DFT results

AgInTe3Zr in P21/m by PBEsol (remark: without LO-TO splitting) → highest Γ-point phonon frequency 205 cm⁻¹
C3Nb2Y2 in P-1, neutral yttrium on the niobium site, 35-atom cell by HISS → density of electronic states g(E) within roughly 0.4 eV on either side of the Fermi level 0.288 states/eV per atom
(1 0 1)-oriented Fe5Ti4V surface in P4/mmm, 11.4 Å film by PBEsol → density of electronic states g(E) within roughly 0.2 eV on either side of the Fermi level 0.708 states/eV per atom, near-EF spin polarization 12.22 %, max. atomic spin moment ms 0.590 μB
Al2As5Ga2In3P2 in Cm by MACE-MPA-0 (machine-learned potential) → ΔHf -0.34 eV per atom
La3PtTe2, (100) slab, about 9 Å thick (on the ordered crystal's own axes), with Se for the outermost Te by PBEsol → electron work function 2.84 eV
Cu2GeO4 in C2/c, zinc substituting for germanium, 1 in 4 by PBEsol (remark: doubtful: it relaxed to a cell whose proportions differ from the given one's by over 8%) → substitutional energy 2.06 eV
(1 1 0)-oriented LaNbO4 surface in Cmc21, 7.6 Å film by r2SCAN+D3(BJ) → ionization potential (IP) 6.02 eV
Zn4SiGe3O12 in R3 by MACE-MPA-0 (machine-learned potential) → isotropic aggregate VS 4.085 km s⁻¹, Debye temperature (elastic) 636.5 K
Al4Mn5Ta in P4/mmm by PBEsol → density of electronic states g(E) within roughly 0.2 eV on either side of the Fermi level 0.849 states/eV per atom, near-EF spin polarization -77.52 %, Hill shear modulus 74.81 GPa, Young's modulus E in the Hill approximation 196.6 GPa, second-order elastic constant C11 236.4 GPa, second-order elastic constant C12 170.0 GPa
AlAu2Mg3Y3 in P-62m, neutral magnesium vacancy, 27-atom cell, from the pure elements by SevenNet-0 (machine-learned potential) → formation energy 0.55 eV
AlCaGa2InIr in Pmma, zirconium substituting for calcium, 1 in 4 by PBEsol → density of electronic states g(E) within roughly 0.4 eV on either side of the Fermi level 0.231 states/eV per atom
Cu2HgSnTe4 in I-42m, zirconium substituting for mercury, 1 in 4 by MS-PBEl (remark: doubtful: it includes the strain energy of another functional's geometry) → substitutional energy -0.37 eV
Cd3HgS5Zn in P1, copper substituting for cadmium (site 1 of 3), 1 in 9 by PET-MAD-S 1.6 (machine-learned potential) → substitutional energy 1.41 eV
Bi2GaHf3Zr3 in P-62m, neutral bismuth vacancy, 27-atom cell by PBEsol → density of electronic states g(E) within roughly 0.4 eV on either side of the Fermi level 0.667 states/eV per atom
(0001)-oriented C2Nb3 surface in R-3c, 15.0 Å film by r2SCAN → surface energy γ 3.31 J/m2
HfPtSe3Te in Cm, atomically thin sheet, 1 layer by LDA (remark: doubtful: it includes the strain energy of another functional's geometry) → ΔHf -0.63 eV per atom
HfSe5 in Cmcm by rVV10 → bulk modulus K 30 GPa
MgNa4Se6Si2 in C2, indium substituting for silicon, 1 in 4 by PBEsol → calculated largest energy gap near the Fermi level 1.992 eV, calculated HOMO-LUMO energy gap ΔEHL 0.072 eV [measured: undoped MgNa4Se6Si2 (C2): band gap = 2.85 eV (UV-vis-NIR diffuse reflectance)]
(1 0 0)-oriented CdHg2Se2Te surface in Cmc21, 19.8 Å film by r2SCAN+D3(BJ)-ATM → calculated minimum direct energy gap 0.652 eV
(0 0 1)-oriented Ge6NbTi2 surface in C222, 20.2 Å film by r2SCAN → density of electronic states g(E) within roughly 0.2 eV on either side of the Fermi level 0.514 states/eV per atom
GaTi3, (111) slab, about 9 Å thick by LDA → electron work function 4.53 eV
CaAu10Cu2 in P-1, neutral Cu vacancy, 26-atom cell by r2SCAN → density of electronic states g(E) within roughly 0.4 eV on either side of the Fermi level 0.272 states/eV per atom
Ca3MgS3O in Amm2 by r2SCAN (remark: doubtful: the cell and its end members may not have kept one structure) → mixing enthalpy with respect to Cmmm Ca3MgO4 and Cmmm Ca3MgS4 64.97 meV/atom
CdNa2S2Se2Si in C2 by PBEsol → atomic volume 21.9 Å³ per atom